DFT results

Task: estimate the SCAN result for manganese(II) tungstate (MnWO4) in P2/c, #13.
Answer: bulk modulus 143 GPa
In the lab, it shows a bulk modulus of 131 GPa (single crystal, high-pressure single-crystal diffraction of Macavei and Schulz).

Q: What does GGA-PBE give for eulytite (bismuth orthosilicate)?
A: The bulk modulus is 54 GPa.

Task: estimate the HSE06+D3 result for Au in Fm-3m.
Answer: bulk modulus 181 GPa
In the lab, it shows a bulk modulus of 180 GPa (fcc).

Task: estimate the DFT-LDA result for hP12-tungsten diboride.
Answer: bulk modulus 351 GPa
As measured, it has a bulk modulus of 349 GPa (powder, ultrasonic).

Task: estimate the vdW-DF3-opt2 result for B20 cobalt monosilicide.
Answer: bulk modulus 224 GPa
As measured, it has a bulk modulus of 207 GPa.

Task: estimate the PBE0 result for Pb5Ge3O11 in P3.
Answer: bulk modulus 32 GPa
Experiment gives Pb5Ge3O11 (P3) a bulk modulus of 39.44 GPa (trigonal, single crystal, 298 K, Hill average of single-crystal constants, adiabatic, resonance).

Task: estimate the rev-vdW-DF2 result for Ta2AlC MAX phase in P63/mmc.
Answer: bulk modulus 199 GPa
When it is measured, the bulk modulus is 251 GPa (by compression in a diamond-anvil cell).

Task: estimate the GGA-PBEsol result for AuIn2 in Fm-3m.
Answer: bulk modulus 68 GPa